Computed values

* W3MoSi8 in P2/m, under biaxial strain of -3% in the (010) plane: DFT-PBEsol atomic volume 13 Å³ per atom
* CdHgZn2S4 in P3m1, under biaxial strain of +2% in the (0001) plane: DFT (r2SCAN) out-of-plane strain normal to (0001) -1.465 %
* Y4Sc3InN8 in P2/m: DFT-PBE calculated E_g 0.4 eV
* KEuPd5Ag5 in Cmm2: PET-OMat-S (machine-learned potential) shear modulus (VRH average) 34.40 GPa, VRH-averaged elastic modulus E 89.26 GPa, isotropic Poisson ratio (VRH) 0.297, polycrystalline longitudinal sound velocity 3.742 km/s, polycrystalline transverse sound velocity 2.009 km/s, Debye characteristic temperature from elastic data 244.1 K
* Mn3AlC in Pm-3m, magnetic moments reversed on every other (111) plane: DFT-PBE D_calc 6.090 g/cm³, nearest-neighbor distance averaged over all atoms 2.058 Å
* post-perovskite sodium magnesium fluoride, unrelaxed symmetry: Cmcm: DFT-PBEsol atomic volume 11 Å³ per atom [experimental value: NaMgF3 (Pnma): volume 11.25 Å³/atom (250 K, diffraction)]
* MnFe2Co4Ni5 in Pmmm, +1.2% axial strain in the [001] direction: DFT (LDA) net magnetic moment μ 1.2 μB/atom
* InAlSbAs in Pmm2: GW (G0W0@PBE) calculated lowest direct band-gap energy E_dir 0.630 eV